DFT results

VAsCl (Amm2) by rVV10 -> average DOS within approximately ±0.4 eV of the Fermi level 0.708 states/eV per atom, highest spin moment of any atom 1.393 μ_B
CoPdLa4O8 (C2/m) by r2SCAN -> average DOS within approximately ±0.4 eV of the Fermi level 0.103 states/eV per atom, spin polarization near the Fermi level -22.79 %, highest spin moment of any atom 2.377 μ_B
ZrTi6PtSi8 (Pm), +1.5% uniaxial strain along [001] by r2SCAN -> average DOS within approximately ±0.4 eV of the Fermi level 0.477 states/eV per atom, elastic strain energy 0.758 meV per atom, uniaxial stress σ (positive in tension) 1.170 GPa
MoTiZr2S8 (P2/m), under uniaxial strain of +2% in the [100] direction, other dimensions fixed by rev-vdW-DF2 -> average DOS within approximately ±0.4 eV of the Fermi level 0.413 states/eV per atom, elastic strain energy 3.301 meV per atom, uniaxial stress σ (positive in tension) 2.740 GPa
Al6Cu3IrRu4 (Amm2), under biaxial strain of +1% in the (001) plane by PBEsol -> average DOS within approximately ±0.4 eV of the Fermi level 0.511 states/eV per atom, elastic strain energy 2.953 meV per atom, mean in-plane normal stress in the tension-positive convention 3.551 GPa
Mo3ReS5Se3 (Cm), -2.4% biaxial strain in the (100) plane by GFN1-xTB (tight binding) -> average DOS within approximately ±0.4 eV of the Fermi level 0.272 states/eV per atom
Co6ZrGe3Si3 (P-6m2), under biaxial strain of +0.8% in the (0001) plane by LDA (remark: doubtful: the average over energy may be far from the value at the Fermi level itself, and can even change the other way) -> average DOS within approximately ±0.4 eV of the Fermi level 0.706 states/eV per atom
PtIr5W6 (Pmm2), at 10 GPa by PBE -> average DOS within approximately ±0.4 eV of the Fermi level 0.554 states/eV per atom
GaAlBAs3 (P63mc) by r²SCAN+D3(BJ) -> average DOS within approximately ±0.4 eV of the Fermi level 0.346 states/eV per atom
NiO, nanosheet by PBE -> average DOS within approximately ±0.4 eV of the Fermi level 0.892 states/eV per atom, spin polarization near the Fermi level -34.77 %, highest spin moment of any atom 0.710 μ_B
Ta3VSe8 (P3m1) by PBE+D3(BJ) -> average DOS within approximately ±0.4 eV of the Fermi level 0.609 states/eV per atom, spin polarization near the Fermi level -8.05 %, highest spin moment of any atom 0.844 μ_B
Ti3ZrSi4 (Cc), under biaxial strain of +1.5% in the (001) plane by PBEsol -> average DOS within approximately ±0.4 eV of the Fermi level 0.430 states/eV per atom
monoclinic Cr3Te4, FM state by PBEsol -> average DOS within approximately ±0.4 eV of the Fermi level 0.475 states/eV per atom, spin polarization near the Fermi level 39.41 %, highest spin moment of any atom 3.136 μ_B; vs experiment: Cr3Te4 (monoclinic, C2/m): ordered moment = 2.68 μB (single crystal, for Cr, 3 K, field-dependent magnetization M(H))
Ta2Fe3Ga (P63/mmc) by PW91 -> average DOS within approximately ±0.4 eV of the Fermi level 0.784 states/eV per atom, spin polarization near the Fermi level 23.63 %, highest spin moment of any atom 1.684 μ_B
VCoSi (Pnma), -3% biaxial strain in the (100) plane by r2SCAN -> average DOS within approximately ±0.4 eV of the Fermi level 0.581 states/eV per atom
CoPd (P4/mmm), no spin by r2SCAN -> average DOS within approximately ±0.4 eV of the Fermi level 2.214 states/eV per atom, energy difference ΔE relative to the calculation started from ferromagnetic (FM) order 839.8 meV per Co atom
GeSi5C5Sn (Pm), -1% biaxial strain in the (001) plane by PBEsol -> average DOS within approximately ±0.4 eV of the Fermi level 0.121 states/eV per atom, elastic strain energy 2.691 meV per atom, mean in-plane normal stress in the tension-positive convention -3.246 GPa
Sr4SbNbS8 (C2/m) by vdW-DF-C09 (remark: doubtful: the average over energy may be far from the value at the Fermi level itself, and can even change the other way) -> average DOS within approximately ±0.4 eV of the Fermi level 0.193 states/eV per atom
Nb3Mo3CN5 (P4mm) by r2SCAN -> average DOS within approximately ±0.4 eV of the Fermi level 0.410 states/eV per atom
Si7C4Ge3 (R3m) by GFN1-xTB (tight binding) -> average DOS within approximately ±0.4 eV of the Fermi level 0.265 states/eV per atom
NbPBr (P-6m2) by PBEsol -> average DOS within approximately ±0.4 eV of the Fermi level 0.683 states/eV per atom
MoNbTa2Se8 (P3m1) by vdW-DF-cx (remark: doubtful) -> average DOS within approximately ±0.4 eV of the Fermi level 0.522 states/eV per atom
VHfS4 (Pc) by r2SCAN -> average DOS within approximately ±0.4 eV of the Fermi level 0.271 states/eV per atom, spin polarization near the Fermi level 90.30 %, highest spin moment of any atom 1.344 μ_B
Nb3HfO8 (C222) by PBEsol -> average DOS within approximately ±0.4 eV of the Fermi level 0.401 states/eV per atom